gallium nitride [P4₂/mnm] | GFN1-xTB (tight binding) | elastic stiffness c44: 42.22 GPa | Poisson's ratio from the Hill-averaged bulk and shear moduli: 0.291 | estimated Vickers hardness (empirical correlation): 6.634 GPa | polycrystalline longitudinal sound velocity: 5.398 km/s | polycrystalline transverse sound velocity: 2.933 km/s | Debye temperature derived from elastic moduli: 408.0 K; vs lab value: GaN (P63mc): Poisson's ratio 0.255 (isotropic average of measured elastic constants), longitudinal speed of sound 7.8 km/s (from the single-crystal elastic constants), transverse speed of sound 4.444 km/s (single crystal, average of measured single-crystal elastic constants), Debye temperature 592 K (calorimetric, T→0 limit from published cryogenic heat capacities); GaN (wurtzite, P63mc): microindentation hardness 10.2 GPa
Nb₅Se₂ [I4/mmm], lattice fixed to that of Nb₅Te₂ | DFT (LDA) | density of states within about 0.2 eV of the Fermi energy: 0.897 states/eV per atom
thallium(I) fluoride, 2D sheet | DFT-r2SCAN | IP: 6.10 eV
InCuBi2O2S2 [P-4m2] | WC | density of states within about 0.2 eV of the Fermi energy: 0.303 states/eV per atom
TiCo2Sn [P4/mmm], +0.5% biaxial strain in the (001) plane | DFT-PBEsol | density of states within about 0.2 eV of the Fermi energy: 0.760 states/eV per atom | avg. Fermi velocity v_F: 1.950 10⁵ m/s | spin polarisation near the Fermi level: -29.92 % | largest local magnetic moment (spin contribution): 0.753 μ_B | ΔE vs. the undeformed cell: 0.678 meV atom⁻¹ | average of the two in-plane principal stresses (tension taken as positive): 1.493 GPa; vs lab value: unstrained TiCo2Sn (Fm-3m): ordered moment 1.03 μB (for Co, Moment per Co)
Cs₂TlAlCl₆ [Fm3̄m], -0.75% equibiaxial strain in (111) | DFT-PBEsol (remark: doubtful) | electron effective mass m*: 0.41 m_0
CoPd₄Zn [P4/mmm], at p = 3 GPa | DFT-PBEsol | (V − V_0)/V_0: -1.489 %
LaPtAs [I4₁md] | MACE-MPA-0 (machine-learned potential) | compression modulus: 97 GPa